1. CaMgAu₂ (P4/mmm): DFT (r2SCAN) (remark: without LO-TO splitting) maximum zone-center phonon frequency (no LO-TO splitting) 242 1/cm
2. YCu₄Ag (F-43m): hybrid DFT (HSE06) (remark: without LO-TO splitting) maximum zone-center phonon frequency (no LO-TO splitting) 258 1/cm
3. GeSi₄C (Imm2), lattice fixed to that of SnSi₄C: DFT (r2SCAN) (remark: without LO-TO splitting) maximum zone-center phonon frequency (no LO-TO splitting) 547 1/cm
4. Cs₃RbNa₂Sb₂ (P3m1): SG4 (remark: without LO-TO splitting) maximum zone-center phonon frequency (no LO-TO splitting) 143 1/cm
5. K₄PdP₂S₈ (P-1): DFT-PBEsol (remark: without LO-TO splitting) maximum zone-center phonon frequency (no LO-TO splitting) 588 1/cm
6. ZnGePAs (R3m): DFT-PBEsol (remark: without LO-TO splitting) maximum zone-center phonon frequency (no LO-TO splitting) 367 1/cm
7. TaNO (I4₁md), -3% equibiaxial strain in (001): DFT (r2SCAN) (remark: without LO-TO splitting) maximum zone-center phonon frequency (no LO-TO splitting) 784 1/cm [lab value: unstrained TaNO (P21/c): highest zone-centre phonon 835 cm⁻¹ (powder, Raman at ambient conditions)]
8. Sc₅AlN₆ (P2/m): DFT-PBEsol (remark: without LO-TO splitting) maximum zone-center phonon frequency (no LO-TO splitting) 680 1/cm
9. Ba₂LaZrO₆ (C2/m), under 8 GPa: DFT (r2SCAN) (remark: without LO-TO splitting) maximum zone-center phonon frequency (no LO-TO splitting) 729 1/cm
10. Sn₂HfGeN₄ (Cm): DFT-PBEsol (remark: without LO-TO splitting) maximum zone-center phonon frequency (no LO-TO splitting) 777 1/cm
11. InGa3As3Sb (P3m1): DFT (r2SCAN) (remark: without LO-TO splitting) maximum zone-center phonon frequency (no LO-TO splitting) 256 1/cm
12. NiCu (Pm-3m): HISS (remark: without LO-TO splitting) maximum zone-center phonon frequency (no LO-TO splitting) 265 1/cm
13. CaAu2As2 (I4/mmm): DFT-PBEsol (remark: without LO-TO splitting) maximum zone-center phonon frequency (no LO-TO splitting) 206 1/cm
14. Zn4SeTe3 (Pmm2): r2SCAN+D4 (remark: without LO-TO splitting) maximum zone-center phonon frequency (no LO-TO splitting) 208 1/cm
15. ScLaCuGa (F-43m): DFT-PBEsol (remark: without LO-TO splitting) maximum zone-center phonon frequency (no LO-TO splitting) 165 1/cm
16. NiCo₂SiGe (P-6m2): DFT-PBEsol (remark: without LO-TO splitting) maximum zone-center phonon frequency (no LO-TO splitting) 469 1/cm